Calculated properties

Compound; Space group; Case; expt.; Theory; Remark; Result
tetragonal hafnium nickel silicide (HfNiSi2); P4/mmm; lattice parameters set to TiNiSi2 values; -; GGA-PBEsol; -; "mean distance to the nearest neighbour 2.571 Å; mean distance from the Hf site to its 12 nearest neighbours 2.603 Å"
cubic arsenic; Pm-3m; -; As (R-3m): bulk modulus = 41.2 GPa (single crystal, single-crystal X-ray diffraction in helium at room temperature); PBE+D3(BJ); -; bulk modulus 90 GPa
tetragonal magnesium copper hafnium telluride (MgCu2HfTe4); I-4; -; -; PET-MAD-S 1.6 (machine-learned potential); without LO-TO splitting; top optical phonon 241 cm-1
TiHf2NbSi4; Pmmm; -; -; GGA-PBEsol; -; lowest optical phonon at the zone centre (negative if imaginary) 58.85 cm⁻¹
tetragonal Na2Ti2Sb2O; I4/mmm; -; -; MS2; -; net moment 0.15 μB/atom
trigonal silver titanium chromium fluoride (Ag6TiCr2F18); P-3m1; -; -; PBE+U; -; largest spin moment on one atom 2.870 μB
tetragonal cobalt hafnium silicide (Co2HfSi2); I4/mmm; ε_[001] = +2.4%, uniaxial; -; GGA-PBEsol; -; volume 13.1 Å³/atom
cubic AlB3P4; P-43m; ε_[111] = +1%, uniaxial; -; GGA-PBEsol; doubtful; mean electronic relative permittivity 10.10
tetragonal In4GaNAs4; I-4m2; -; -; PET-OMAD-S (machine-learned potential); -; bulk modulus 66 GPa
rhombohedral scandium zinc aluminum oxide (ScZnAlO4); R3m; -2% isotropic strain within the (0001) plane; -; GGA-PBEsol; -; "lattice constant a 3.150 Å; lattice constant c 25.66 Å; density 4.549 g/cm³; mean distance to the nearest neighbour 1.915 Å; shortest distance from Al to its first shell of neighbours 1.819 Å; longest distance from Al to its first shell of neighbours 1.899 Å"
orthorhombic In2Ga2AsSb3; Pmm2; -; -; PET-OMat-S (machine-learned potential); -; energy of formation -0.14 eV/atom
tetragonal BaMgAsF; P4/nmm; -; -; vdW-DF-cx; -; energy of formation -2.25 eV/atom
rhombohedral indium gallium aluminum oxide (In2GaAlO6); R3; -0.8% isotropic strain within the (0001) plane; -; MACE-MPA-0 (machine-learned potential); -; "energy relative to the unstrained cell 1.695 meV/atom; mean in-plane stress, positive in tension -3.066 GPa"
Ba2TiSnO6; P4/mmm; +2.4% biaxial strain in the (001) plane; -; GGA-PBEsol; -; volume 13.8 Å³/atom
trigonal magnesium cadmium zinc oxide (MgCdZn2O4); P3m1; -1% isotropic strain within the (0001) plane; -; DFT-LDA; -; theoretical smallest direct gap 0.286 eV
TiO2; P3121; +1% biaxial strain in the (0001) plane; -; PET-OMAD-S+D3(BJ) (machine-learned potential); -; "energy relative to the unstrained cell 0.103 meV/atom; mean in-plane stress, positive in tension 0.112 GPa"
WSe3; P-421m; -; -; r²SCAN; -; hole mass (harmonic mean over directions) 1.079 m_e
tetragonal potassium bismuth hafnium oxide (KBiHf2O6); P4/mmm; -; -; LAK; -; theoretical smallest direct gap 3.432 eV
trigonal silver yttrium selenide (AgYSe2); P3m1; -; -; GGA-PBE; -; energy of formation -1.08 eV/atom
h-BN; P63/mmc; +1.2% uniaxial strain along [11-20]; unstrained BN (hexagonal, P63/mmc): band gap = 6.0 eV (direct); GFN1-xTB (tight binding); -; theoretical band gap 3.31 eV
rhombohedral lead manganese iodide (PbMnI4); R-3m; lattice parameters set to PbCdI4 values; -; PBE+D3(BJ); without LO-TO splitting; top optical phonon 157 cm-1
tetragonal Fe5Co3Pd2 intermetallic; P4/mmm; -; -; PET-OMat-S (machine-learned potential); -; lowest optical phonon at the zone centre (negative if imaginary) 64.60 cm⁻¹
ilmenite lithium niobate; -; +1.2% isotropic strain within the (0001) plane; unstrained LiNbO3 (R-3): volume = 11.26 Å³/atom (diffraction); GGA-PBEsol; -; volume 11.3 Å³/atom
CsCl-type cobalt aluminide; -; -; bulk modulus = 162 GPa; PW91; -; bulk modulus 181 GPa